{"compound": "monoclinic K₂ThCu₂S₄", "space_group": "C2/m, #12", "system": "(100) plane strained biaxially by +1.5%", "method": "r2SCAN meta-GGA", "cell volume per atom [Å³/atom]": 23.7}
{"compound": "tetragonal FrNaTe", "space_group": "P4/nmm, #129", "method": "r2SCAN meta-GGA", "cell volume per atom [Å³/atom]": 41.9}
{"compound": "tetragonal NbPtAl₂", "space_group": "P4/mmm, #123", "system": "+1.5% uniaxial deformation along [001]", "method": "r2SCAN meta-GGA", "cell volume per atom [Å³/atom]": 15.5}
{"compound": "tetragonal Tl₂SCl₄IBr", "space_group": "I4mm, #107", "method": "DFT-LDA", "cell volume per atom [Å³/atom]": 25.3}
{"compound": "orthorhombic Ta₂NbIr", "space_group": "Ama2, #40", "method": "PET-OMAD-S (machine-learned potential)", "cell volume per atom [Å³/atom]": 16.7}
{"compound": "cristobalite-type PNO", "space_group": "I2₁2₁2₁, #24", "system": "(010) plane strained biaxially by +2%", "method": "PET-MAD-S 1.6 (machine-learned potential)", "cell volume per atom [Å³/atom]": 13.0}
{"compound": "Cs4H4TeSSe2", "space_group": "Cm", "method": "PET-OMat-S+D3(BJ) (machine-learned potential)", "cell volume per atom [Å³/atom]": 33.3}
{"compound": "tetragonal SiGe₉", "space_group": "I4̄m2, #119", "system": "-1.6% uniaxial deformation along [110]", "method": "r2SCAN0", "cell volume per atom [Å³/atom]": 22.0}
{"compound": "LaAg2GeSi", "space_group": "I4mm", "method": "HSE06 hybrid DFT", "cell volume per atom [Å³/atom]": 20.3}
{"compound": "SrNbNO2", "space_group": "I4cm", "method": "DFT (PBEsol)", "cell volume per atom [Å³/atom]": 13.1}
{"compound": "rhombohedral InGaAl₂N₄", "space_group": "R3m, #160", "system": "(0001) plane strained biaxially by -2.4%", "method": "DFT (PBEsol)", "cell volume per atom [Å³/atom]": 11.4}
{"compound": "orthorhombic V₆AlGe", "space_group": "Amm2, #38", "method": "DFT-LDA", "cell volume per atom [Å³/atom]": 13.0}
{"compound": "hexagonal CaAuGe", "space_group": "P6₃/mmc, #194", "experiment": "CaAuGe (Pnma): volume = 20.76 Å³/atom (diffraction)", "method": "r2SCAN meta-GGA", "cell volume per atom [Å³/atom]": 22.2}
{"compound": "wurtzite gallium nitride", "space_group": "P6₃mc, #186", "experiment": "volume = 11.52 Å³/atom (diffraction)", "method": "r2SCAN meta-GGA", "cell volume per atom [Å³/atom]": 11.4}
{"compound": "monoclinic In₂Al₃GaAs₄P₂", "space_group": "Cm, #8", "method": "PET-OMat-S+D3(BJ) (machine-learned potential)", "cell volume per atom [Å³/atom]": 23.7}
{"compound": "Zr2Ni2GeSi", "space_group": "P4mm", "method": "r2SCAN meta-GGA", "cell volume per atom [Å³/atom]": 15.4}
{"compound": "orthorhombic LaCuO₂", "space_group": "Pmma, #51", "experiment": "LaCuO2 (R-3m): volume = 18.10 Å³/atom (diffraction)", "method": "MACE-MPA-0 (machine-learned potential)", "cell volume per atom [Å³/atom]": 16.5}
{"compound": "ScAgTiS4", "space_group": "Imma", "method": "DFT (PBEsol)", "cell volume per atom [Å³/atom]": 19.9}
{"compound": "hexagonal LaCu₂Al₃", "space_group": "P6/mmm, #191", "method": "PET-OMAD-S (machine-learned potential)", "cell volume per atom [Å³/atom]": 17.2}
{"compound": "trigonal In₆PAs₂Sb₃", "space_group": "P3m1, #156", "method": "DFT (PBEsol)", "cell volume per atom [Å³/atom]": 30.9}
{"compound": "Hg3ZnSeTe3", "space_group": "Pmm2", "system": "+1.6% biaxial strain in the (001) plane", "method": "rev-vdW-DF2", "cell volume per atom [Å³/atom]": 33.7}
{"compound": "tetragonal Ag₂HgGeTe₄", "space_group": "I4̄2m, #121", "system": "(100) plane strained biaxially by +1.5%", "method": "HSE06 hybrid DFT", "cell volume per atom [Å³/atom]": 32.7}
{"compound": "cubic ScAu₂Zn", "space_group": "Fm3̄m, #225", "method": "r2SCAN meta-GGA", "cell volume per atom [Å³/atom]": 17.4}
{"compound": "trigonal CsK₂YNb₂O₈", "space_group": "P3̄m1, #164", "method": "DFT (PBEsol)", "cell volume per atom [Å³/atom]": 18.2}
{"compound": "orthorhombic SrCaPt₂Ga", "space_group": "Imm2, #44", "system": "(010) plane strained biaxially by -0.5%", "method": "DFT (PBEsol)", "cell volume per atom [Å³/atom]": 21.7}
{"compound": "Be3Cd2STe4", "space_group": "Cm", "method": "DFT (PBEsol)", "cell volume per atom [Å³/atom]": 24.4}
{"compound": "NiPd2Zn", "space_group": "Fm-3m", "method": "HSE06 hybrid DFT", "cell volume per atom [Å³/atom]": 13.6}
{"compound": "tetragonal ZrVSb", "space_group": "I4/mmm, #139", "method": "r2SCAN+SOC", "cell volume per atom [Å³/atom]": 19.5}
{"compound": "cotunnite hafnium oxide", "system": "(001) plane strained biaxially by +1.2%", "experiment": "unstrained HfO2 (P21/c): volume = 11.53 Å³/atom (diffraction)", "method": "HSE06 hybrid DFT", "cell volume per atom [Å³/atom]": 10.0}
{"compound": "B2 NiMn", "space_group": "Pm3̄m, #221", "experiment": "volume = 13.23 Å³/atom (diffraction)", "method": "MEAM (force field)", "cell volume per atom [Å³/atom]": 11.7}
{"compound": "orthorhombic TaCr₂N", "space_group": "Cmmm, #65", "method": "SevenNet-l3i5 (machine-learned potential)", "remark": "doubtful: it relaxed to a cell whose proportions differ from the given one's by over 8%", "cell volume per atom [Å³/atom]": 11.7}
{"compound": "tetragonal BeCuAuSiSe₄", "space_group": "I4̄, #82", "method": "PBEsol+U", "cell volume per atom [Å³/atom]": 20.6}